DFT results

rhombohedral Sn4SSe3 (R-3m), lattice parameters set to Pb4SSe3 values
functional: rev-vdW-DF2
calculated band gap: 0.00 eV
experiment: unstrained Sn4SSe3 (alloy, Pnma): band gap = 0.99 eV (77 K)

orthorhombic Cd4SnS3Se2 (Imm2)
functional: r2SCAN meta-GGA
calculated band gap: 0.00 eV

rhombohedral TeSe2 (R-3m), +1% equibiaxial strain in (0001)
functional: HSE06+D3(BJ)
calculated band gap: 0.33 eV

tetragonal B5N4P (I-4), uniaxial [001] strain of +2.4%, laterally clamped
functional: HSE06 hybrid DFT
calculated band gap: 4.17 eV

monoclinic TeS2 (tellurium disulfide) (C2)
functional: rVV10
calculated band gap: 0.98 eV

tetragonal Y2NBi (P4/nmm), -2% equibiaxial strain in (110)
functional: HSE12+SOC
calculated band gap: 0.00 eV

rhombohedral Li2MgZnH6 (R3), 12 GPa
functional: r2SCAN+D4
calculated band gap: 3.51 eV

rhombohedral BSe (boron monoselenide) (R-3m)
functional: r2SCAN+rVV10
calculated band gap: 2.03 eV

rhombohedral CaCu2Sn (R-3m), lattice parameters set to CaPd2Sn values
functional: r2SCAN+rVV10
calculated band gap: 0.00 eV

2H-WSe2 (P63/mmc)
functional: r2SCAN+D3(BJ)
calculated band gap: 1.12 eV
experiment: band gap = 1.2 eV (2H, bulk, indirect)

LiAsSe2 (R3m)
functional: r2SCAN meta-GGA
calculated band gap: 0.80 eV
experiment: LiAsSe2 (Cc): band gap = 1.11 eV (powder)

tetragonal ZnAg3Zr4Bi4 (I4mm)
functional: HSE06 hybrid DFT
calculated band gap: 0.00 eV

LiBa2CuO4 (P4/mmm)
functional: HSE06 hybrid DFT
calculated band gap: 1.95 eV

RbCsMgBrCl3 (I4mm)
functional: DFT (PBEsol)
calculated band gap: 4.55 eV

monoclinic Pb2GeSiO8 (C2/m)
functional: HSE06 hybrid DFT
calculated band gap: 1.57 eV

tetragonal YScCd (I4mm)
functional: HSEsol
calculated band gap: 0.00 eV